Simulation summary

## Ni2SiO5 (C2/m)
HSE06 results
calculated band-gap energy: 1.13 eV

## tetragonal SrSiN₂ (I-42d)
r2SCAN results
calculated band-gap energy: 3.84 eV
experiment: SrSiN2 (P21/c): optical gap 4.2 eV (roughly, at an unstated temperature)

## orthorhombic Mo₂TaC₂ (Cmcm)
r2SCAN results
calculated band-gap energy: 0.00 eV

## triclinic WSc₃O₆ (P-1)
HSE06 results
calculated band-gap energy: 2.31 eV

## NiIn4C2 (C2/m)
r²SCAN+rVV10 results
calculated band-gap energy: 0.00 eV

## monoclinic InRhRuSb₄ (P2₁/c)
r²SCAN+rVV10 results
calculated band-gap energy: 0.15 eV

## cubic AlN (aluminium nitride) (Fm-3m)
DD-r²SCANH results
calculated band-gap energy: 7.10 eV
experiment: AlN (wurtzite, P63mc): band gap 6.1 eV (0 K)

## trigonal Mo₄Zr₃Se₁₄ (P312), start: HSE06
GW (G0W0 from HSE06) results
calculated band-gap energy: 0.83 eV

## BeO (P63/mmc)
r2SCAN results
calculated band-gap energy: 6.61 eV
experiment: BeO (P63mc): band gap 10.6 eV

## tetragonal Co₄ZnS₅ (I-4m2)
HSE06 results
calculated band-gap energy: 2.57 eV

## clinopyroxene MgGeO3 (C2/c)
HSE06 results
calculated band-gap energy: 4.59 eV
experiment: MgGeO3 (Pbca): optical gap 5.68 eV (polycrystal, 295 K, diffuse reflectance)

## monoclinic VTaO₃F₄ (Pm)
HSE06 results
calculated band-gap energy: 3.38 eV